| formula | space group | system | experiment | theory | result |
|---|---|---|---|---|---|
| FePtSb | P-62m | at 6 GPa | - | DFT (PBEsol) | theoretical band gap 0.0 eV |
| Ti$_3$SSe$_5$ | P3m1 | - | - | DFT-LDA | density of states within about 0.2 eV of the Fermi level 0.320 states/eV per atom |
| Th$_2$Ag | I4/mcm | - | volume = 28.06 Å³/atom (diffraction) | DFT (PBEsol) | volume 27 Å³/atom |
| CuAlTi$_2$O$_6$ | R3 | - | - | DFT (PBE) | elastic constant C33 280.8 GPa; elastic constant C44 63.47 GPa |
| LiSbHf$_2$O$_6$ | I$\bar{4}$2m | 4 GPa | - | DFT (PBEsol) | electron effective mass 0.47 m_e |
| 3R-NbS$_2$ | - | - | - | r2SCAN+rVV10 | density of states within about 0.2 eV of the Fermi level 0.871 states/eV per atom; mean Fermi velocity 2.296 10⁵ m/s |
| Pt$_3$Hg | Pm$\bar{3}$m | under biaxial strain of -0.8% in the (111) plane | - | DFT-LDA | lowest optical phonon at the zone centre (negative if imaginary) 108.4 cm⁻¹ |
| SnSi$_3$Ge$_4$ | I2$_1$2$_1$2$_1$ | - | - | MACE-MPA-0 (machine-learned potential) | formation energy 0.1 eV/atom |
| RuNiAl$_4$ | R$\bar{3}$m | - | - | DFT (PBEsol) | formation energy -0.3 eV/atom |
| HfZrO4 | Cmmm | +1% biaxial strain in the (001) plane | - | hybrid DFT (HSE06) | theoretical smallest direct gap 5.136 eV |
| In$_2$Al$_3$P$_4$As | R3m | - | - | GFN1-xTB (tight binding) | shear modulus (Hill average) 26.81 GPa; Young's modulus (Hill average) 70.93 GPa; elastic constant C11 108.3 GPa; elastic constant C12 50.47 GPa; elastic constant C13 41.09 GPa; elastic constant C33 119.6 GPa |
| SnGe | Pmma | - | - | DFT (PBEsol) | density of states within about 0.4 eV of the Fermi level 0.123 states/eV per atom |